Simulation summary

GGA-PBEsol run on ScBi2FeO6 in R3, +2.25% biaxial strain in the (0001) plane, other dimensions held (remark: not the ground state) finished: mean distance to the nearest neighbour = 2.063 Å, shortest distance from O to its first shell of neighbours = 1.966 Å, longest distance from O to its first shell of neighbours = 2.598 Å
PET-OMat-S (machine-learned potential) run on KBiF6 in P42/mcm, at 4 GPa finished: volume = 16 Å³/atom; vs measured: KBiF6 (P-4c2) at ambient pressure: volume = 17.33 Å³/atom (diffraction)
BLYP+D3(BJ) run on 15R-silicon carbide, +1% biaxial strain in the (0001) plane, other dimensions held finished: hole mass (harmonic mean over directions) = 0.634 m_e; vs measured: unstrained SiC (4H, P63mc): hole mass = 1 m_e (density-of-states)
GGA-PBE run on fcc iridium in #225 finished: volume = 14 Å³/atom; vs measured: volume = 14.15 Å³/atom (diffraction)
SevenNet-0 (machine-learned potential) run on La3ScIn4 in #107 finished: lowest optical phonon at the zone centre (negative if imaginary) = 41.82 cm⁻¹
GGA-PBEsol run on Li5SbO5 in C2/m, -3% uniaxial strain along [001] finished: volume = 10 Å³/atom; vs measured: unstrained Li5SbO5 (C2/m): volume = 9.64 Å³/atom (diffraction)
GGA-PBEsol run on Ni2NBr in #156, at 5 GPa finished: density of states within about 0.2 eV of the Fermi level = 0.956 states/eV per atom
PET-OMat-S (machine-learned potential) run on Co4GeSi3 in #146, +0.75% shear strain between [0001] and [11-20] finished: energy relative to the unstrained cell = 0.217 meV/atom, shear stress = 0.793 GPa
r2SCAN meta-GGA run on Rb2Co3HfF12 in R-3m finished: largest spin moment on one atom = 2.750 μB
HSE06@PBE run on GeS, sheet, +1.5% uniaxial strain along a shortest lattice vector finished: theoretical smallest direct gap = 2.640 eV
GGA-PBE run on Ni2CoPd in #123 (remark: doubtful) finished: net magnetic moment = 0.8 μB/atom
r2SCAN meta-GGA run on Na2Ni2B2O7 in #9 finished: net magnetic moment = 0.0 μB/atom